DFT results

| formula | space group | case | functional | theoretical band gap [eV] | measured |
|---|---|---|---|---|---|
| anti-Ruddlesden-Popper Sr4Sb2O | I4/mmm, tetragonal | - | r2SCAN+D4 | 1.33 | - |
| PdAl4Si | I41/amd | (110) surface, 8.4 Å film | DFT (LDA) | 0.00 | - |
| CsK2Au2 | - | film, in (100) orientation,, around 10 Å in thickness, indices relative to the ordered structure's axes, outermost K exchanged for Na | DFT-HSE06 | 0.00 | - |
| Ruddlesden-Popper strontium orthotitanate | - | - | DFT-PBEsol | 2.01 | band gap 3.52 eV (powder, 295 K, diffuse reflectance) |
| Ta2W3 | P4/mmm | (101) surface, 12.5 Å film | DFT-PBEsol | 0.00 | - |
| V2WSi2(1 0 0) surface | P4/mbm, tetragonal | 12.9 Å thick film | DFT (LDA) | 0.00 | - |
| Ga4NP2Sb(11-20) surface | P3m1, trigonal | 9.5 Å thick film | DFT-r2SCAN | 0.97 | - |
| ordered In0.2Ga0.8P0.2As0.8(0 1 0) surface | Imm2, orthorhombic | 4.0 Å thick film | DFT-HSE06 | 2.07 | - |
| LiSbF6 | R-3 | - | r2SCAN+D3(BJ)-ATM+SOC | 6.27 | - |
| K3NbO2S2(1 1 0) surface | Fmm2, orthorhombic | 13.7 Å thick film | DFT-HSE06 | 3.86 | - |
| HfRuCoAl | F-43m, cubic | - | DFT-HSE06 | 0.56 | - |
| Cu5Al4(1 1 0) surface | I4/mmm, tetragonal | 11.1 Å thick film | HISS | 0.00 | - |
| La3Pt3InSn2 | Amm2 | - | r2SCAN+SOC | 0.00 | - |
| ordered Cu2Sn0.5Si0.5S3 | Cm, monoclinic | - | DFT-HSE06 | 0.86 | Cu2Sn0.5Si0.5S3 (alloy, Cc): band gap 1.4 eV |
| Ir3RhP8 | P1 | - | evGW0@r2SCAN | 1.26 | - |
| MgZn3SeTe3 | Cm | (010) surface, 10.7 Å film | BEEF-vdW | 1.83 | - |
| SrAuAs(11-20) surface | P6_3/mmc, hexagonal | 8.9 Å thick film | HISS | 1.11 | - |
| YGa3Al2 | P-3m1, trigonal | - | DFT-HSE06 | 0.00 | - |
| Ag4Cu3(0 0 1) surface | C2/m, monoclinic | 7.5 Å thick film | r2SCAN+D4 | 0.00 | - |
| TiNb2Mo3 | Cmm2, orthorhombic | - | DFT (LDA) | 0.00 | - |
| Sr2TaN3(0 0 1) surface | C2/c, monoclinic | 6.2 Å thick film | DFT-HSE06 | 2.34 | - |
| BeCu2I4(1 0 1) surface | I-42m, tetragonal | 10.5 Å thick film | HISS+SOC | 4.28 | - |
| Nb5VW4(1 0 1) surface | P4/mmm, tetragonal | 6.3 Å thick film | HISS | 0.00 | - |
| Ga3Al2As5 | I-4m2 | - | DFT-HSE06 | 1.83 | Al0.40Ga0.60As (alloy, F-43m): band gap 1.92 eV (film, 296 K, band-edge photoluminescence peak energy, composition by AES) |
| ordered Cd0.2Hg0.4Zn0.4Te(1 0 0) surface | C2, monoclinic | 10.0 Å thick film | DFT-HSE06 | 2.00 | - |
| GaAl2As3 | Cmc2_1, orthorhombic | - | PBEsol+D3(BJ) | 1.35 | - |
| Li2Ga2Se3S | C2 | - | AM05 | 2.32 | - |
| RbZnI3 | C2/m | (001) surface, 5.8 Å film | DFT (LDA) | 3.82 | - |
| V8Al(1 1 0) surface | I4/mmm, tetragonal | 18.9 Å thick film | OFR2 | 0.00 | - |
| Mg2ZnO3 | Cmmm | (010) surface, 6.4 Å film | GW (G0W0@PBE) | 3.85 | - |
| PbBiSbO6 | P312 | - | DD-r2SCANH | 2.36 | - |
| BiSbSeTe2 | R3m, rhombohedral | ultrathin sheet, 3 ML | DFT-HSE06 | 0.72 | - |